Simulation summary

## C12H36Cl12O6S6Tc3 in #2, at 3 GPa
rVV10 results
magnetic moment: 0.12 μB per atom

## Ag9Li in #47
PBEsol results
density of states within about 0.2 eV of the Fermi level: 0.262 states/eV per atom

## SrMnZnP in #129
PBEsol results
lattice constant a: 3.680 Å
lattice constant c: 11.57 Å
density: 5.061 g/cm³
mean distance to the nearest neighbour: 2.542 Å

## HgPbMn2Te4 in #12, on the lattice of HgPbZn2Te4
HSE06 results
computed band gap: 0.00 eV

## TaAlSi in #11, -0.75% biaxial strain in the (010) plane
PBEsol results
volume: 15.2 Å³ per atom

## MgCu4Sn-type MgLuNi4
HSE06 results
density of states within about 0.2 eV of the Fermi level: 0.373 states/eV per atom

## AuNCO in #148
OFR2 results
remark: doubtful: it includes the strain energy of another functional's geometry
formation energy: 0.41 eV per atom

## rutile VO2 in P42/mnm, +1.2% uniaxial strain along [110]
HSE06 results
magnetic moment: 0.33 μB per atom

## Sn4TeS7 in P3m1, +3% biaxial strain in the (0001) plane
MACE-MPA-0+D3(BJ) (machine-learned potential) results
lowest optical phonon at the zone centre (negative if imaginary): 65.85 cm⁻¹

## La2FeAlO6 in #12, +3% biaxial strain in the (001) plane, other dimensions held
MACE-MPA-0 (machine-learned potential) results
energy relative to the unstrained cell: 24.31 meV/atom
mean in-plane stress, positive in tension: 10.36 GPa

## Ni5AgP in P4/mmm
r2SCAN results
formation energy: -0.10 eV per atom

## Nb4Mo3Ru in #47, +2% biaxial strain in the (001) plane, other dimensions held
r2SCAN results
density of states within about 0.2 eV of the Fermi level: 0.582 states/eV per atom
energy relative to the unstrained cell: 19.48 meV/atom
mean in-plane stress, positive in tension: 9.571 GPa

## LiSn2Cl5 in P1
LDA results
electron effective mass: 0.65 electron masses

## CaIn2SiO6 in #9, -2.4% biaxial strain in the (001) plane
PBEsol results
remark: doubtful
hole mass (harmonic mean over directions): 1.859 m_e

## MnFe2Pd2Ni7 in #25, +3% biaxial strain in the (001) plane, other dimensions held
PBEsol results
magnetic moment: 1.21 μB per atom

## CdZn3Se4 in I-42m
WC results
computed smallest direct gap: 0.974 eV
measured: CdZn3Se4 (alloy, F-43m): band gap 2.46 eV (film, 15 K, photoluminescence)

## Mg3Cd2ZnTe6 in #156
MACE-MPA-0+D3(BJ) (machine-learned potential) results
formation energy: -0.58 eV per atom

## Mg2Pb3Se3S2 in #44, +0.75% uniaxial strain along [100]
PBEsol results
electron effective mass: 0.23 electron masses

## alpha-tetrafluoromethane in #15, +0.5% biaxial strain in the (001) plane
r²SCAN+rVV10 results
energy relative to the unstrained cell: 0.039 meV/atom
mean in-plane stress, positive in tension: 0.104 GPa

## InVF6 in #225, on the lattice of LuVF6
r2SCAN results
magnetic moment: 0.25 μB per atom

## NiF3 (nickel trifluoride) in #221
r2SCAN results
bulk modulus: 119 GPa

## Zn8S6TeSe in #6
r2SCAN results
mean distance from the Zn site to its 4 nearest neighbours: 2.391 Å

## zinc-blende strontia
RPA@r²SCAN results
energy relative to the rocksalt structure: 237.4 meV/atom

## IrCoNi2Al4 in #107
PBEsol results
elastic constant C33: 213.0 GPa
elastic constant C44: 132.2 GPa
Poisson's ratio (Hill average): 0.347
longitudinal speed of sound in a polycrystal: 5.864 km/s
transverse speed of sound in a polycrystal: 2.838 km/s
elastic Debye temperature: 413.4 K